Task: estimate the r²SCANh result for rhombohedral BiFeO3 (R3c).
Answer: r²SCANh bandgap Eg 3.08 eV and difference between the direct and fundamental band gaps (r2SCANh) 0.12 eV

Q: What does r²SCANh give for orthorhombic Gd3NSe3 (Pnma)?
A: The r²SCANh bandgap Eg is 1.96 eV and the difference between the direct and fundamental band gaps (r2SCANh) is 0.00 eV.

Task: estimate the r²SCANh result for Ba2CuGe2O7 (P-421m).
Answer: r²SCANh bandgap Eg 2.97 eV and difference between the direct and fundamental band gaps (r2SCANh) 0.00 eV

Q: What does r²SCANh give for K2V3O8 fresnoite?
A: The r²SCANh bandgap Eg is 2.38 eV and the difference between the direct and fundamental band gaps (r2SCANh) is 0.00 eV.
Experimentally, K2V3O8 (P4bm) has an optical gap of 0.5 eV (in the basal plane, ab-plane reflectance with Kramers-Kronig analysis).